Calculated properties

| crystal | symmetry | case | functional | remark | result | experimental value |
|---|---|---|---|---|---|---|
| TaSbO5 | Amm2, no. 38 | - | PBEsol | - | density 6.568 g/cm³; mean distance to the nearest neighbour 1.930 Å; lattice constant a 3.840 Å; lattice constant b 3.864 Å; lattice constant c 13.04 Å; mean distance from the Sb site to its 6 nearest neighbours 1.985 Å | - |
| Ca2Mg2OF6 | Pmmn, no. 59 | -1% biaxial strain in the (001) plane | HSE06@PBE | - | theoretical band gap 6.55 eV | - |
| K3Sb | P63/mmc | - | CHGNet 0.3.0+D3(BJ) (machine-learned potential) | - | volume 41.1 Å³/atom | volume 42.02 Å³/atom (diffraction) |
| RuIrGeSi | P21 | - | PET-OMat-S (machine-learned potential) | - | volume 14.5 Å³/atom | - |
| Ga3NAs2 | P3m1, no. 156 | -0.5% uniaxial strain along [0001] | PBE | - | lattice constant a 3.812 Å; lattice constant c 9.334 Å; density 5.273 g/cm³; mean distance to the nearest neighbour 2.230 Å; shortest distance from N to its first shell of neighbours 1.958 Å; longest distance from N to its first shell of neighbours 1.958 Å | - |
| HfTiMoN3 | P3m1, no. 156 | - | PET-OMAD-S (machine-learned potential) | - | formation energy -1.37 eV/atom | - |
| GeSi2O6 | C2 | +2.4% uniaxial strain along [001], other dimensions held | LDA | doubtful | hole mass (harmonic mean over directions) 3.785 m_e | - |
| MgZn2O3 | P3m1 | +1.5% biaxial strain in the (10-10) plane | PET-OMat-S (machine-learned potential) | - | energy relative to the unstrained cell 3.164 meV/atom; mean in-plane stress, positive in tension 2.759 GPa | - |
| Zr2TiGeO8 | Cm, no. 8 | +3% biaxial strain in the (100) plane, other dimensions held | r²SCAN | - | mean electron effective mass 1.47 m_e | - |
| ReB4 | Immm | +0.75% biaxial strain in the (010) plane | PBE | - | longest distance from Re to its first shell of neighbours 2.309 Å; strain normal to the (010) plane -0.457 % | - |
| CoB | Pnma, no. 62 | - | PBEsol | doubtful | density of states within about 0.2 eV of the Fermi level 0.178 states/eV per atom | - |
| InGaSe2 | P-3m1 | -1.2% biaxial strain in the (0001) plane | HSEsol | - | theoretical band gap 1.38 eV | - |